Calculated properties

Q: What does r²SCAN give for CaLaNiCu3 (space group Cm, No. 8)?
A: The net magnetization is 0.00 μB/atom.

Q: What does r2SCAN+rVV10 give for YInF6 (space group Pmn21)?
A: The formation enthalpy is -3.69 eV/atom.

Task: estimate the PET-MAD (on structures that it relaxed, not DFT) result for the (210) facet of ZrNiP (space group Pnma, No. 62).
Answer: dissociative adsorption barrier of gas-phase NH3 (MLIP, on MLIP-relaxed structures) 0.00 eV and dissociation barrier of adsorbed NH3 (MLIP, on MLIP-relaxed structures) 1.10 eV

Task: estimate the vdW-DF3-opt2 result for ZrP2S6 (space group P4_2/m, No. 84).
Answer: net magnetization 0.00 μB/atom

Task: estimate the r²SCAN result for K2Zn2BeO4 (space group Cc, No. 9).
Answer: formation enthalpy -1.85 eV/atom

Q: What does r2SCAN+rVV10 give for CsAcRh4As4 (space group P4/mmm, No. 123)?
A: The net magnetization is 0.00 μB/atom.

Q: What does our DFT code (PBEsol) give for Si: silicon with 3 Ag and 1 H added, structure beca3f?
A: The energy relative to the initial configuration is -1.81 eV.

Task: estimate the r²SCAN result for the (13-3) facet of MgAu8 (space group C2/m, No. 12).
Answer: E_surf 0.97 J m⁻²

Task: estimate the HSE result for LiTlF4 (space group I41/a).
Answer: calculated minimum direct band gap 5.02 eV

Task: estimate the VASP (PBEsol with hybrid band edges) result for phosphorus-doped ZnTe with a dopant concentration of 10^18.8 cm⁻³, grown at 1000 °C and anion share 0.3 (remark: in holes, at the solubility limit).
Answer: common logarithm of the doping limit per cubic centimetre 19.30

Task: estimate the r²SCAN result for Th2As3Se (space group P4/nmm, No. 129).
Answer: formation enthalpy -1.44 eV/atom

Q: What does VASP (PBEsol with hybrid band edges) give for SnS–SnSe alloy (50% SnSe) doped with K to 10^17.5 cm⁻³ and grown at 470 °C at anion share 0.9?
A: The log10 hole carrier concentration (cm-3) is 18.89, the acceptor ionization energy EA is 0.00237 eV, the log₁₀(compensating charge density/cm⁻³) is 12.52 and the supersaturation Δμ is -0.380 eV.

Task: estimate the r²SCAN result for Li2Hf5(CN2)2N6 (space group P-3m1, No. 164).
Answer: volume 11.6 Å^3/atom

Task: estimate the RPBE result for the (111) facet of EuNiC2 (space group Amm2, No. 38).
Answer: DFT-RPBE N2 dissociation barrier relative to the adsorbed molecule 2.96 eV, RPBE activation energy for N2 dissociation from the gas phase 2.47 eV, RPBE dissociative adsorption energy of N2 (adjacent fragments) 1.21 eV, ETS for N2 dissociation in RPBE 2.47 eV and adsorption energy of intact N2 (RPBE) -0.49 eV

Q: What does r²SCAN give for KNa3WO5 (space group P-1)?
A: The volume is 13.0 Å^3/atom.
As measured, KNa3WO5 (C2/m) has a volume of 15.13 Å³/atom (diffraction).

Q: What does r²SCAN give for Zr3Mn3SiAs2 (space group P-62m)?
A: The volume is 16.6 Å^3/atom.

Q: What does r²SCAN give for the (100) facet of Ho3Ir (space group Pnma, No. 62)?
A: The E_surf is 1.17 J m⁻².

Q: What does HSE give for Rb2NbVO6 (space group Pmc21)?
A: The calculated band-gap energy is 4.92 eV.

Q: What does HSE06+D3 give for LaB2N3 (space group P6/mmm)?
A: The volume is 15.3 Å^3/atom.

Q: What does HSE give for Bi3ReO8 (space group I213)?
A: The calculated band-gap energy is 3.86 eV.

Q: What does VASP (mBJ) give for a 10 µm, 8×10¹⁵ cm⁻³ doped 3C-GaN drift region?
A: The hole ionisation threshold energy is 4.04 eV.

Q: What does our DFT code (PBEsol) give for Cu: the Cu(111) surface with 1 Cl, 2 Cu and 1 S added, structure 3abb62?
A: The energy relative to the initial configuration is -0.36 eV.

Q: What does our DFT code (r2SCAN) give for CdTe–ZnTe alloy (20% ZnTe) doped with As to 10^17.6 cm⁻³ and grown at 520 °C at anion share 0.2?
A: The log10 hole carrier concentration (cm-3) is 17.50 and the supersaturation Δμ is -0.545 eV.

Task: estimate the r²SCAN result for Na3VO4 (space group P-42_1c, No. 114) (no spin).
Answer: calculated minimum direct band gap 3.99 eV